Calculated properties

According to LDA, rhombohedral ZrSrO$_3$ (No. 167) has a computed minimum direct energy gap of 3.697 eV. According to r2SCAN, Ti4ZrN4 (I4/m) has a lowest zone-center optical phonon frequency (negative if imaginary) of 185.0 cm-1. At the SCAN+rVV10 level, tetragonal Ta$_2$Se (No. 129) (+1% biaxial strain in the (001) plane) shows an atomic volume of 19.0 Å³ per atom. In the lab, unstrained Ta2Se (P4/nmm) shows a volume of 18.67 Å³/atom (diffraction). At the ωB97X level, CaPbTe2 (P4/mmm) (on the lattice of CaSnTe2) shows a computed E$_g$ of 5.04 eV. At the r2SCAN level, tetragonal SnRaLiNaSe$_4$ (No. 82) (+3.6% uniaxial strain along [001]) shows a lattice constant a of 7.329 Å, a cell length c of 8.953 Å, a density of 4.769 g/cm³, a mean nearest-neighbour distance of 2.706 Å, a d$_{min}$(Sn–first shell) of 2.537 Å and a maximum first-shell bond length around tin of 2.537 Å. According to r2SCAN, cubic BNbO$_4$ (No. 216) (+1% biaxial strain in the (001) plane) has a static relative permittivity of 5.5. According to LDA, monoclinic ZrRb$_2$Cl$_2$Br$_4$ (No. 12) (remark: doubtful) has a m$_h$* (harmonic average over directions) of 1.822 m0. At the r2SCAN level, trigonal Ti$_2$TaC$_2$N (No. 156) shows a phonon contribution to the basal-plane electrical resistivity at 300 K of 22.66 μΩ-cm, a phonon resistivity ρ$_{ph}$ parallel to c at T = 300 K of 38.06 μΩ-cm, a λ of 0.704 and an electron mean free path at 300 K of 4.408 nm. At the HSE06 level, rhombohedral CrRbF$_6$ (No. 148) (-2.4% biaxial strain in the (0001) plane) (remark: without LO-TO splitting) shows a highest Γ-point phonon frequency of 685 cm-1. According to HSE06, BaGaGe (P-6m2) has a computed E$_g$ of 0.00 eV. At the MS-PBEl level, orthorhombic Ga$_2$VTa (No. 38) (+0.8% biaxial strain in the (001) plane) shows a D(E) averaged from about 0.2 eV below to about 0.2 eV above E$_F$ of 0.336 states/eV per atom, a mean carrier speed at the Fermi energy of 3.475 10⁵ m/s, a strain energy E$_s$ of 2.442 meV per atom and a mean in-plane stress σ$_∥$ (positive = tensile) of 2.280 GPa. At the PET-OMAD-S (machine-learned potential) level, orthorhombic MoTaAs$_2$ (No. 44) (+2% biaxial strain in the (100) plane) shows an atomic volume of 16.8 Å³ per atom. At the GFN1-xTB (tight binding) level, tetragonal ordered Sn$_{0.1}$Si$_{0.9}$ (No. 82) shows a B$_0$ of 86 GPa. According to r2SCAN, CaSiN2 (I-42d) has a computed minimum direct energy gap of 4.685 eV. When CaSiN2 (Pbca) is measured, the optical gap is 4.5 eV (at an unstated temperature, by diffuse reflectance). At the HSEsol level, monoclinic W$_2$InScN$_6$ (No. 6) (-2% biaxial strain in the (100) plane) shows a computed E$_g$ of 2.42 eV. At the r2SCAN+D3(BJ) level, C2H2O4 (P21/c) (at 4 GPa) shows a lattice constant a of 5.199 Å, a b-axis lattice constant of 5.489 Å, a cell length c of 5.072 Å, a density of 2.337 g/cm³, a mean nearest-neighbour distance of 1.121 Å and a maximum first-shell bond length around oxygen of 1.223 Å. Measurements on C2H2O4 (P21/c) find a = 5.317, b = 5.944, c = 5.399 Å (single crystal, 156 K, single-crystal X-ray diffraction, on the paper's own axes). At the PET-OMat-S (machine-learned potential) level, tetragonal AgLaAlCa (No. 99) (remark: without LO-TO splitting) shows a highest Γ-point phonon frequency of 201 cm-1. At the SevenNet-l3i5 (machine-learned potential) level, tetragonal Ag$_2$Y$_2$Sr$_3$O$_5$Se$_2$ (No. 139) (remark: without LO-TO splitting) shows a highest Γ-point phonon frequency of 654 cm-1. According to HSE03, tetragonal CdNaRbTe$_2$ (No. 119) has a computed E$_g$ of 1.67 eV. At the r2SCAN level, monoclinic Sc$_6$SbAs$_3$Se$_2$ (No. 5) shows a lowest zone-center optical phonon frequency (negative if imaginary) of 101.5 cm-1. According to r2SCAN, orthorhombic AlCuTa (No. 74) has a room-temperature resistivity of 23.0 μΩ-cm. According to HSE06, zinc-blende SiGe (F-43m) has a computed E$_g$ of 1.17 eV. When Si0.5Ge0.5 (alloy, amorphous) is measured, the optical gap is 1.45 eV (film, hydrogenated a-Si,Ge:H, about 50 at.% Ge, glow discharge, Tauc plot). At the HSE03 level, hexagonal RuLi$_3$ (No. 194) (on the lattice of Mg3Ru) shows a D(E) averaged from about 0.2 eV below to about 0.2 eV above E$_F$ of 0.619 states/eV per atom, a spin polarisation in the vicinity of the Fermi level of -59.84 % and a highest spin moment of any atom of 2.000 Bohr magnetons. At the PET-OMAD-S+D3(BJ) (machine-learned potential) level, monoclinic Al$_2$Se$_2$ClBr (No. 8) (remark: doubtful: it relaxed to a cell whose proportions differ from the given one's by over 8%; without LO-TO splitting) shows a highest Γ-point phonon frequency of 472 cm-1. At the HSE06 level, tetragonal GaHg$_2$AgS$_4$ (No. 121) (+2% biaxial strain in the (001) plane) shows a lattice constant a of 5.968 Å, a cell length c of 10.81 Å, a density of 6.096 g/cm³, a mean nearest-neighbour distance of 2.405 Å, a d$_{min}$(Hg–first shell) of 2.567 Å and a maximum first-shell bond length around mercury of 2.567 Å. At the rVV10 level, V3IrRh2 (C2/m) (remark: doubtful: it includes the strain energy of another functional's geometry) shows a formation energy per atom of -0.38 eV atom⁻¹. According to r2SCAN-L, monoclinic Li$_2$Ge$_4$Sb$_5$As (No. 8) (remark: doubtful: it includes the strain energy of another functional's geometry) has a formation energy per atom of -0.08 eV atom⁻¹. According to r2SCAN, orthorhombic In$_4$IrPdLa$_2$ (No. 38) has an atomic volume of 23.6 Å³ per atom. According to AK13, orthorhombic Cd$_2$SrO$_3$ (No. 71) (on the lattice of SrZn2O3) has an ε$_∞$ (isotropic average) of 4.294 and a static refractive index n(0) averaged over directions of 2.072. At the PET-OMat-S (machine-learned potential) level, Ru2RhAl3 (P4/mmm) shows a formation energy per atom of -0.80 eV atom⁻¹. According to HSE06, ilmenite-type SnMgO$_3$ (No. 148) has a computed E$_g$ of 4.59 eV. In experiments on SnMgO3 (phase not stated), the optical gap is 3.38 eV (film, direct allowed, spray-deposited from 1:1 Mg:Sn solution, annealed at 500 C, Tauc plot). At the LDA level, SrCa3Cu (Pm-3m) (remark: doubtful) shows a D(E) averaged from about 0.2 eV below to about 0.2 eV above E$_F$ of 1.088 states/eV per atom.